evGW0@r2SCAN run on InAlTe₃ (No. 36) finished: computed E_gap = 1.3 eV
AM05 run on Ag₃SnSb (No. 11) (remark: doubtful: it includes the strain energy of another functional's geometry) finished: heat of formation = 0.0 eV atom⁻¹
hybrid DFT (HSE06) run on GaAl₃N₃Sb (No. 156), isolated sheet, 1L (remark: doubtful: it includes the strain energy of another functional's geometry) finished: heat of formation = -0.9 eV atom⁻¹
DFT (r2SCAN) run on InAl2Sb3 (Imm2), (010) surface, 20.0 Å film finished: surface energy σ = 0.6 J/m2
B3LYP run on Fr2TaSCl5 (I4mm) finished: computed widest gap in the density of states around EF = 3.784 eV, computed HOMO-LUMO gap = 3.784 eV
HISS run on ScPt₃Ga₃ (0001) (No. 148), thickness t = 11.7 Å finished: electron work function = 2.9 eV
DFT (PBEsol) run on Pd₃Au₂In₂Sn (112̄0) (No. 160), thickness t = 6.6 Å (remark: doubtful) finished: electronic density of states near the Fermi level (within about 0.2 eV) = 0.533 states/eV per atom
r2SCAN+D3(BJ) run on Sc₂InS (112̄0) (No. 166), thickness t = 3.5 Å finished: computed E_gap = 0.0 eV
DFT (r2SCAN) run on MgZrPdCu (110) (No. 216), thickness t = 6.8 Å finished: mean nearest-neighbour distance = 2.690 Å, film thickness measured between the outermost atomic centers = 4.591 Å, shortest interatomic distance = 2.619 Å
MACE-MPA-0 (machine-learned potential) run on MgLaZn (P-62m) finished: B0 = 43 GPa
DFT (r2SCAN) run on MnIr₂Co (No. 123), vanadium incorporated on the manganese sublattice, sublattice concentration 1/8 (remark: doubtful) finished: largest single-site spin moment (m_max) = 3.594 μ_B
ωB97X run on zinc-blende GaSb (No. 216) finished: computed widest gap in the density of states around EF = 4.500 eV, computed HOMO-LUMO gap = 4.500 eV [measured: band gap 0.81 eV (zincblende, 4 K)]
DFT (r2SCAN) run on Ti₃Fe₂Zn (No. 123) finished: lattice constant a = 2.965 Å, c = 9.226 Å, ρ_calc = 6.566 g/cc, mean nearest-neighbour distance = 2.573 Å, mean interatomic distance between iron and its 8 nearest neighbouring atoms = 2.555 Å
DFT (PBEsol) run on La₅As₄Bi (112̄0) (No. 166), thickness t = 4.4 Å finished: electron affinity (EA) = 2.8 eV
r2SCAN+SOC run on Ti3Ir2CuGaAl2 (Amm2), neutral Ti-on-Ir antisite, 27-atom cell, from the pure elements finished: formation energy = 2.7 eV
DFT (r2SCAN) run on BaHfAs₂O₈ (No. 12), point defect Cl_O (site 2 of 3), sublattice concentration 1/24 finished: lattice constant a = 8.744 Å, b lattice parameter = 5.566 Å, c = 8.011 Å, mean shortest interatomic distance from the doping site = 2.635 Å, volume change per atom = 2.503 %
r2SCAN+SOC run on W₈Mo (No. 139), neutral point defect Nᵢ, 27-atom supercell, W-rich conditions (remark: doubtful) finished: formation energy = 1.6 eV
DFT (r2SCAN) run on YbCuAl2 (C2/m), Sc substituting for Yb (20-fold site), 1 in 9 finished: lattice constant a = 9.342 Å, b lattice parameter = 5.396 Å, c = 8.925 Å, average bond length at the dopant site (20 nearest neighbors) = 3.280 Å, volume change per atom = -0.876 %
DFT (r2SCAN) run on Ga₃Al₂P₂As₃ (No. 8), point defect Si_Al (site 2 of 2), sublattice concentration 1/6 finished: lattice constant a = 13.07 Å, b lattice parameter = 3.963 Å, c = 9.615 Å, average bond length at the dopant site (4 nearest neighbors) = 2.363 Å, volume change per atom = -0.530 %
mTASK run on Mg₂YCu₂Ge₂ (No. 166), point defect In_Ge, sublattice concentration 1/8 finished: electronic density of states near the Fermi level (within about 0.4 eV) = 0.171 states/eV per atom
DFT (LDA) run on InGaAl₂S₆ (No. 15), neutral point defect V_S (next to 1 Al, 1 Ga and 1 In), 40-atom supercell, referenced to the pure elements (remark: doubtful: it includes the strain energy of another functional's geometry) finished: formation energy = 2.1 eV
DFT (r2SCAN) run on YScPt₂ (No. 11), point defect Ag_Pt (10-fold site), sublattice concentration 1/16 finished: electronic density of states near the Fermi level (within about 0.4 eV) = 0.511 states/eV per atom
LDA+SOC run on VMn₂Ga (110) (No. 225), thickness t = 4.1 Å (remark: doubtful) finished: electron work function = 4.7 eV
optB88-vdW run on Mo₂SSe₂Te (No. 187), point defect P_S, with 25% phosphorus (remark: doubtful) finished: net spin magnetisation per cell = 0.003 μ_B, largest single-site spin moment (m_max) = 0.001 μ_B
HISS run on Fe4Co3PtNi2 (Amm2), (010) surface, 5.4 Å film finished: computed E_gap = 0.0 eV
HSE12s run on Hf2ZrCo3 (P4/mmm), (110) surface, 8.8 Å film (remark: doubtful: it includes the strain energy of another functional's geometry) finished: surface energy σ = 2.3 J/m2
vdW-DF3-opt1 run on NbSe₂Cl₂ (No. 2), isolated sheet, 1L finished: computed direct gap Eg,dir = 1.204 eV
DFT (PBEsol) run on Co₃Ga₂Al₂ (No. 166) finished: heat of formation = -0.4 eV atom⁻¹
hybrid DFT (HSE06) run on RbHgBiBr₆ (112̄0) (No. 149), thickness t = 3.7 Å finished: computed E_gap = 3.7 eV
DFT (r2SCAN) run on Ti₂NbC, slab model of the (100) surface, slab thickness of about 10 Å, indexed in the ordered cell, Ti atoms nearest the surface replaced with Hf finished: electron work function = 3.8 eV
r2SCAN+D3(BJ)-ATM run on Zr3Ti2Pt3 (P63/mcm), neutral Pt-on-Zr antisite, 32-atom cell, from the pure elements finished: formation energy = 0.4 eV
DFT (r2SCAN) run on Ru₇Rh₂Pt (No. 187), point defect Ag_Ru (site 3 of 4), with 4.76% silver finished: electronic density of states near the Fermi level (within about 0.4 eV) = 0.994 states/eV per atom